vdW-DF-cx gives NbMo2S3Te2Se [Cm] a DOS within ~0.2 eV of E$_F$ of 0.351 states/eV per atom. DFT (r2SCAN) predicts that HfZrTaSe$_6$ [P3m1, #156] has a DOS within ~0.2 eV of E$_F$ of 0.291 states/eV per atom. PET-MAD-S 1.6 (machine-learned potential) predicts that SrCa$_2$MoN$_4$ [Pmn2$_1$, #31] has a min. optical phonon freq. at Γ (imag. as negative) of 82.89 cm-1. LDA+SOC predicts that Ag$_2$CuSn [P3m1, #156] has a theoretical energy band gap of 0.00 eV. PET-OMAD-S (machine-learned potential) predicts that Mg2V2O7 [P-1] (-3% biaxial strain in the (001) plane) has a strain energy per atom of 11.37 meV/atom and an average in-plane stress (tensile positive) of -4.877 GPa. PET-MAD-S 1.6 (machine-learned potential) gives RbCaLuF$_6$ [P$\bar{6}$, #174] a heat of formation of -4.04 eV per atom. DFT-PBEsol gives NiPd7B4 [Cm] (-2.4% uniaxial strain along [001]) a theoretical energy band gap of 0.00 eV. As measured, SrTa4O11 (P6322) has a volume of 13.05 Å³/atom (295 K, diffraction). DFT (r2SCAN) gives SrTa$_4$O$_{11}$ [P6$_3$22, #182] a V/N of 13.2 Å3/atom. DD-RSH-CAM gives C$_2$H$_8$ClNOGe [P$\bar{1}$, #2] (P = 1.5 GPa) a theoretical energy band gap of 7.66 eV. DFT (r2SCAN) gives TiRu$_4$Ge$_3$ [Pmmm, #47] a DOS within ~0.2 eV of E$_F$ of 0.191 states/eV per atom. hybrid DFT (HSE06) gives VPd$_6$Au$_2$ [C2/m, #12] (shear strain of +1.5% between the [001] and [010] directions) a net magnetization of 0.22 μ_B/atom. PET-OMat-S (machine-learned potential) predicts that Hf3Co4Ge4 [Immm] has a V/N of 14.8 Å3/atom.